In the lab, Na2Nb4O11 (C2/c) shows a volume of 12.01 Å³/atom (diffraction). We ran DFT-r2SCAN on Na2Nb4O11 (space group R-3c) and found that its volume per atom is 12.1 A^3/atom. When ordered Rb0.5Na1.5Ga2Se3 (space group C2/m) is calculated with r²SCAN+rVV10, the volume per atom is 25.4 A^3/atom. When Rb2Nb6VCl18 (space group R-3) is calculated with r²SCAN+U, the volume per atom is 23.3 A^3/atom. We ran DFT-r2SCAN on SrAu2Sn2 (space group I4/mmm) and found that its volume per atom is 25.4 A^3/atom. Measurements on Rb2Pd3US6 (Fmmm) find a volume of 24.53 Å³/atom (100 K, diffraction). When Rb2Pd3US6 (space group Fmmm) is calculated with DFT-r2SCAN, the volume per atom is 25.4 A^3/atom. When TiRu5Si4 (space group P4/mmm) is calculated with DFT-r2SCAN, the volume per atom is 12.8 A^3/atom. When ErNi3Al9 (R32) is measured, the volume is 16.05 Å³/atom (diffraction). We ran DFT-r2SCAN on ErNi3Al9 (space group R32) and found that its volume per atom is 15.8 A^3/atom. We ran DFT-r2SCAN on Sc2TaFe2 (space group Cmmm) and found that its volume per atom is 17.4 A^3/atom. We ran r²SCAN+rVV10 on Sr2LaPaP4 (space group P2/m) and found that its volume per atom is 27.0 A^3/atom. We ran DFT-r2SCAN on VMnIrZn (space group F-43m) and found that its volume per atom is 13.6 A^3/atom. We ran DFT-r2SCAN on La2Pd4AuAl3 (space group P-4m2) and found that its volume per atom is 20.0 A^3/atom. When LaYAu (space group P4/nmm) is calculated with DFT-r2SCAN, the volume per atom is 29.8 A^3/atom. When Ba3Mg4Au4 (space group I-43m) is calculated with DFT-r2SCAN, the volume per atom is 28.3 A^3/atom. When Hf3NbIn2 (space group Cmmm) is calculated with DFT-r2SCAN, the volume per atom is 20.9 A^3/atom. When BaCuIn2Ge (space group I4mm) is calculated with DFT-r2SCAN, the volume per atom is 24.4 A^3/atom. When Y3HfRu4 (space group P4/mmm) is calculated with DFT-r2SCAN, the volume per atom is 18.8 A^3/atom. When NaNpPo2 (space group R-3m) is calculated with r²SCAN+rVV10, the volume per atom is 35.0 A^3/atom. We ran r²SCAN+rVV10 on La8PtP3Te4 (space group R-3m) and found that its volume per atom is 30.7 A^3/atom. When Y2Cu7Al3 (space group P2/m) is calculated with DFT-r2SCAN, the volume per atom is 15.4 A^3/atom. We ran r²SCAN+U on Y2MgMnO6 (space group C2/m) and found that its volume per atom is 10.9 A^3/atom. When Ni5SiBi (space group P4/mmm) is calculated with DFT-r2SCAN, the volume per atom is 12.9 A^3/atom. We ran DFT-r2SCAN on MnNi2Au (space group I4/mmm) and found that its volume per atom is 13.1 A^3/atom. When TmNiAl (space group P-62m) is calculated with DFT-r2SCAN, the volume per atom is 17.3 A^3/atom. We ran r²SCAN+rVV10 on TlIn2Br2Cl (space group I4/mmm) and found that its volume per atom is 34.1 A^3/atom. We ran DFT-r2SCAN on Li2AgLaCl6 (space group R3) and found that its volume per atom is 23.5 A^3/atom. When NbOF3 (space group Immm) is calculated with r²SCAN+rVV10, the volume per atom is 12.6 A^3/atom. We ran r²SCAN+rVV10 on Rb2PrErTe4 (space group P2/m) and found that its volume per atom is 37.8 A^3/atom. When Ba2Fe7O18 (space group P-1) is calculated with r²SCAN+U, the volume per atom is 11.0 A^3/atom. When UNp2O6 (space group Immm) is calculated with DFT-r2SCAN, the volume per atom is 13.4 A^3/atom. When Hf4Co7Si6 (space group Im-3m) is calculated with DFT-r2SCAN, the volume per atom is 13.1 A^3/atom. When Rb2NaPbCl5 (space group Cmc21) is calculated with r²SCAN+rVV10, the volume per atom is 29.9 A^3/atom. When Y2Zn3Al (space group Imm2) is calculated with DFT-r2SCAN, the volume per atom is 21.0 A^3/atom.